First-principles data

AgF, 2D sheet, +2% in-plane biaxial strain; r²SCAN; ⟨dNN⟩: 2.415 Å; thickness between the outermost atoms: 2.735 Å; minimum distance from Ag to its nearest neighbors: 2.415 Å; longest Ag–neighbour distance in the first coordination sphere: 2.415 Å
Ga₂Al₂N₃Sb [No. 160]; PET-MAD-S 1.6 (machine-learned potential); ΔHf: -0.64 eV atom⁻¹
Ir₂Ni [No. 62]; GGA-PBEsol; density of electronic states g(E) within roughly 0.4 eV on either side of the Fermi level: 1.357 states/eV per atom
Mg4CeNdSi4 [I4/mmm]; PBEsol+SOC; magnetization M: 0.39 μ_B/atom
kyanite (Al2SiO5) [P-1]; r²SCAN; volume: 9.2 Å³/atom [experiment: volume = 9.13 Å³/atom (diffraction)]
HfNbCSb [P-3m1]; GGA-PBEsol; density of electronic states g(E) within roughly 0.2 eV on either side of the Fermi level: 0.424 states/eV per atom
ordered Mg₀.₅Hg₀.₅SiAs₂ [No. 42]; PET-OMAD-S (machine-learned potential); energy relative to the ordered I4̄ structure: 71.63 meV atom⁻¹
Bi₂Pb₂O₇ [No. 227]; r²SCAN; hole effective mass mh* harmonically averaged over directions: 4.346 m₀
InGa₆P₃As₄ [No. 160], (0001) plane strained biaxially by +2%; HSE; calculated direct band gap: 1.287 eV
CdTe [No. 62]; rev-vdW-DF2; volume: 33.7 Å³/atom [experiment: CdTe (F-43m): volume = 34.01 Å³/atom (diffraction)]
Cr2B [Fddd], +2.4% biaxial strain in the (001) plane; r²SCAN; cell length a: 4.290 Å; b-axis lattice constant: 7.468 Å; unit-cell parameter c: 14.32 Å; mass density: 6.646 g cm⁻³; ⟨dNN⟩: 2.185 Å; minimum distance from B to its nearest neighbors: 2.153 Å [experiment: Cr2B (Fddd): a = 4.261, b = 7.402, c = 14.704 Å (powder, X-ray diffraction, on the paper's own axes); unstrained Cr2B (orthorhombic, Fddd): density = 6.58 g/cm³]
Cd4Hg2SeTe5 [Cm]; HSE12; calculated band-gap energy: 1.09 eV
USb [No. 194], starting from the wurtzite structure; GGA-PBEsol; magnetization M: 1.46 μ_B/atom
Ni₃Cu₃Ga₂ [No. 47]; GGA-PBEsol; density of electronic states g(E) within roughly 0.2 eV on either side of the Fermi level: 0.350 states/eV per atom
Pd7Al [I4/mmm]; GFN1-xTB (tight binding); volume: 15.4 Å³/atom
ordered Ba₀.₅Sr₀.₅TeO₄ [No. 164]; DD-r2SCANH; calculated direct band gap: 6.761 eV
SrBi₄O₆Br₂ [No. 139]; GGA-PBEsol; density of electronic states g(E) within roughly 0.4 eV on either side of the Fermi level: 0.169 states/eV per atom
MnI₂ [No. 12]; r2SCAN+D3(BJ); ⟨dNN⟩ (I site, 3-fold coordination): 2.899 Å
FeC₄O₄ [No. 72], ε_[100] = +2%, uniaxial; MS-PBEl (remark: doubtful); electron effective mass: 3.83 m₀
InNi₄ [No. 71], at the lattice parameters of PtNi₄; GGA-PBEsol; density of electronic states g(E) within roughly 0.2 eV on either side of the Fermi level: 1.316 states/eV per atom; electron spin polarization in an energy window around EF: -43.35 %; largest atomic spin magnetic moment: 0.309 μB
MnCo2Tl3 [P4/mmm]; WC; density of electronic states g(E) within roughly 0.2 eV on either side of the Fermi level: 1.096 states/eV per atom; electron spin polarization in an energy window around EF: -59.65 %; largest atomic spin magnetic moment: 3.835 μB
Nb₂MoSe₆ [No. 12]; r2SCAN+D3(BJ); volume: 21.8 Å³/atom
C4Br4S3 [P-1], +1.5% biaxial strain in the (010) plane, other dimensions held; r2SCAN+D3(BJ)-ATM; electron effective mass: 1.53 m₀
YCoIn5 [P4/mmm]; GGA-PBEsol; density of electronic states g(E) within roughly 0.2 eV on either side of the Fermi level: 0.344 states/eV per atom